With TPSS, we obtain for Y2Pt2NiPdIn2 (#156) (m/n superlattice, m = 1, n = 1) (remark: doubtful: it includes the strain energy of another functional's geometry) a formation energy per atom of -0.77 eV atom⁻¹.
With GGA-PBEsol, we obtain for MnFeCo (#65) (m/n superlattice, m = 1, n = 1) a formation energy per atom of 0.08 eV atom⁻¹.
Calculations on BaAuGa (#62) with mBEEF (remark: doubtful: it includes the strain energy of another functional's geometry) yield a formation energy per atom of -0.69 eV atom⁻¹.
With BEEF-vdW, we obtain for Co2ZrSi2 (#139) a formation energy per atom of -0.77 eV atom⁻¹.
With GGA-PBEsol, we obtain for Li3AgH4S4 (P2) a formation energy per atom of -0.62 eV atom⁻¹.
With GGA-PBEsol, we obtain for MnCoN2 (#115) (m/n superlattice, m = 1, n = 1) a formation energy per atom of -0.32 eV atom⁻¹.
With DFT-LDA, we obtain for NaAgCd2In2S6 (#6) (m/n superlattice, m = 1, n = 1) (remark: doubtful: it includes the strain energy of another functional's geometry) a formation energy per atom of -0.70 eV atom⁻¹.
With r²SCAN+rVV10, we obtain for Sr2FeCuO4 (#38) (m/n superlattice, m = 1, n = 1) (remark: doubtful: it includes the strain energy of another functional's geometry) a formation energy per atom of -2.10 eV atom⁻¹.
With r2SCAN meta-GGA, we obtain for BaCuSeF (P4/nmm) (remark: doubtful: it includes the strain energy of another functional's geometry) a formation energy per atom of -2.26 eV atom⁻¹.
With HSE06 hybrid DFT, we obtain for chalcopyrite magnesium silicon arsenide a formation energy per atom of -0.41 eV atom⁻¹.
With r2SCAN meta-GGA, we obtain for MnFeNi4GaSi (#123) (m/n superlattice, m = 3, n = 3) (remark: doubtful: it relaxed to a cell whose proportions differ from the given one's by over 8%) a formation energy per atom of -0.36 eV atom⁻¹.
With r²SCAN+D3(BJ), we obtain for SrCaPd2Ga (#3) (m/n superlattice, m = 2, n = 2) (remark: doubtful: it includes the strain energy of another functional's geometry) a formation energy per atom of -0.74 eV atom⁻¹.
With rMS-RPBEl, we obtain for CaYS2 (#123) (remark: doubtful: it includes the strain energy of another functional's geometry) a formation energy per atom of -2.01 eV atom⁻¹.
Calculations on MgSnPAs (Cc) with GGA-PBEsol yield a formation energy per atom of -0.28 eV atom⁻¹.
Calculations on CuAu-type copper indium disulfide with r2SCAN meta-GGA yield a formation energy per atom of -0.66 eV atom⁻¹. As measured, CuInS2 (I-42d) has a formation enthalpy of -221.7 kJ/mol.
Calculations on Hf2NiCu3AlGa (#156) (m/n superlattice, m = 2, n = 2) with PET-OMat-S (machine-learned potential) yield a formation energy per atom of -0.39 eV atom⁻¹.
With PET-MAD-S 1.6 (machine-learned potential), we obtain for LaCuHgAu (C2/m) (2 + 2 superlattice) a formation energy per atom of -0.41 eV atom⁻¹.
Calculations on LaYFe2C4 (#1) (m/n superlattice, m = 2, n = 2) with GGA-PBEsol (remark: doubtful) yield a formation energy per atom of -0.28 eV atom⁻¹.
With rSCAN, we obtain for LaYAl2O6 (#123) (m/n superlattice, m = 1, n = 1) a formation energy per atom of -3.65 eV atom⁻¹.
With DFT-LDA, we obtain for Ta2WAl (P4/mmm) (remark: doubtful: it includes the strain energy of another functional's geometry) a formation energy per atom of -0.09 eV atom⁻¹.
Calculations on L12 TiPd3 with DFT-LDA (remark: doubtful: it includes the strain energy of another functional's geometry) yield a formation energy per atom of -0.67 eV atom⁻¹. In the lab, TiPd3 (P63/mmc) shows a formation enthalpy of -260 kJ/mol.
With GGA-PBEsol, we obtain for LaIr2AsSi (#107) a formation energy per atom of -0.91 eV atom⁻¹.
With HSE06 hybrid DFT, we obtain for CsCN (R3m) a formation energy per atom of -0.30 eV atom⁻¹. When CsCN (Pm-3m) is measured, the formation enthalpy is -121 kJ/mol, or -0.418 eV/atom (298.15 K).
With BEEF-vdW, we obtain for 1T-PtSe2 (P-3m1) (remark: doubtful: it relaxed to a cell whose proportions differ from the given one's by over 8%) a formation energy per atom of -0.35 eV atom⁻¹.
Calculations on Pt5Ru (#65) with revTPSS (remark: doubtful: it includes the strain energy of another functional's geometry) yield a formation energy per atom of 0.03 eV atom⁻¹.
With GGA-PBEsol, we obtain for SrMgCoGa2 (#123) a formation energy per atom of -0.28 eV atom⁻¹.
Calculations on WBC (#10) (m/n superlattice, m = 1, n = 1) with r²SCAN+SOC yield a formation energy per atom of 0.10 eV atom⁻¹.
With DFT-LDA, we obtain for Ta5Cu (#123) (remark: doubtful: it includes the strain energy of another functional's geometry) a formation energy per atom of 0.09 eV atom⁻¹.
Calculations on AISe (#160) with MACE-MPA-0 (machine-learned potential) yield a formation energy per atom of -0.37 eV atom⁻¹. As measured, AgInSe2 (I-42d) has a formation enthalpy of -241.8 kJ/mol.
With r²SCAN+SOC, we obtain for Pt5Pb (#65) (remark: doubtful: it includes the strain energy of another functional's geometry) a formation energy per atom of 0.03 eV atom⁻¹.
With PET-MAD-S 1.6 (machine-learned potential), we obtain for MgHfNbC (#10) (m/n superlattice, m = 1, n = 1) a formation energy per atom of -0.48 eV atom⁻¹.
Calculations on MgPb2SnSe2S2 (P21/m) (2 + 2 superlattice) with r2SCAN meta-GGA yield a formation energy per atom of -0.79 eV atom⁻¹.